{"formula": "(110)-oriented Cu2CdSnTe4 surface", "sg": "I-4", "xc": "r²SCAN", "surface energy γ [J m⁻²]": 0.38}
{"formula": "Ga2SiTe", "sg": "I-42d", "case": "start: r²SCAN", "xc": "GW (G0W0@r2SCAN)", "calculated band gap Eg [eV]": 1.53}
{"formula": "CdBeSe2", "sg": "P-4m2", "xc": "r2SCAN+rVV10", "ρ [g/cm3]": 5.22, "decomposition energy (negative if stable) [meV atom⁻¹]": 72, "atomisation energy per atom [eV/atom]": 3.41}
{"formula": "ThOSe", "sg": "P4/nmm", "xc": "r²SCAN", "donor level depth EC − ED (hydrogenic model) [meV]": 14.8, "donor Bohr radius [Å]": 19.5, "static dielectric constant for point-charge screening": 24.7}
{"formula": "TiNb4C4", "sg": "I4/m", "xc": "r²SCAN", "remark": "the magnetic order is undecided", "maximum local magnetic moment [Bohr magnetons]": 0.17, "magnetisation μ0M [T]": 0.04, "absolute spin polarisation at the Fermi level [%]": 2, "E(lowest non-FM order) − E(FM) [meV per magnetic atom]": -2}
{"formula": "(101)-oriented CuV2O6 surface", "sg": "P-1", "xc": "r2SCAN+U", "ΔE_ads(H2O) at a metal/metalloid cation site [eV]": -0.80, "ΔE_ads(NH3) at a metal/metalloid cation site [eV]": -1.10, "cation-site adsorption energy of H2O relative to that of NH3 [eV]": 0.30}
{"formula": "(110)-oriented chalcopyrite CuGaS2 surface", "xc": "r²SCAN", "IP [eV]": 5.49}
{"formula": "GaMoO4", "sg": "I4_1md", "xc": "r2SCAN+U", "volume [Å³/atom]": 10.6}
{"formula": "Sc4AsS3", "sg": "R-3m", "xc": "r²SCAN", "calculated band gap Eg [eV]": 0.00}
{"formula": "(103)-oriented Be8AlSn7As16 surface", "sg": "I-4", "xc": "r²SCAN", "surface energy γ [J m⁻²]": 0.87}
{"formula": "rucklidgeite (PbBi2Te4)", "xc": "the study of doping limits (r2SCAN+rVV10, against HSE06's band edges)", "p-type Fermi level limit above Ev [eV]": 0.19, "E_CBM − E_pin for n-type doping [eV]": 0.41}
{"formula": "LiPd7As2", "sg": "I4/mmm", "xc": "r2SCAN, harmonic", "r2SCAN wavenumber of the lowest Γ-point optical phonon (negative when imaginary) [1/cm]": 67, "highest zone-centre mode frequency from r²SCAN, neglecting LO–TO splitting [1/cm]": 327, "lowest r2SCAN phonon frequency at zone-boundary points q = G/2 (negative if imaginary) [1/cm]": 35, "largest imaginary phonon frequency (r2SCAN, given as negative, 0 if none) [1/cm]": 0, "r²SCAN maximum phonon frequency ω_max [1/cm]": 327, "r2SCAN phonon frequency averaged over all modes [1/cm]": 155}
{"formula": "defect chalcopyrite HgIn2Te4", "sg": "I-4", "xc": "the study of doping limits (r2SCAN, against HSE06's band edges)", "E_CBM − E_pin for n-type doping [eV]": -0.08, "p-type Fermi level limit above Ev [eV]": 0.45}
{"formula": "β-Zr2N2S", "xc": "r²SCAN", "ΔHf [eV/atom]": -1.99}
{"formula": "BeGeN2", "sg": "Pna2_1", "case": "O_i center", "xc": "the study of a defect (r2SCAN, against HSE06's band edges)", "E_f(defect) at EF = (EV + EC)/2 for the most favorable chemical potentials [eV]": 6.70, "midgap interstitial formation energy E_form relative to the elemental phase [eV]": 2.26}
{"formula": "scheelite-type PbWO4", "sg": "I4_1/a", "xc": "r²SCAN", "volume [Å³/atom]": 15.1, "lab value": "volume = 14.89 Å³/atom (diffraction)"}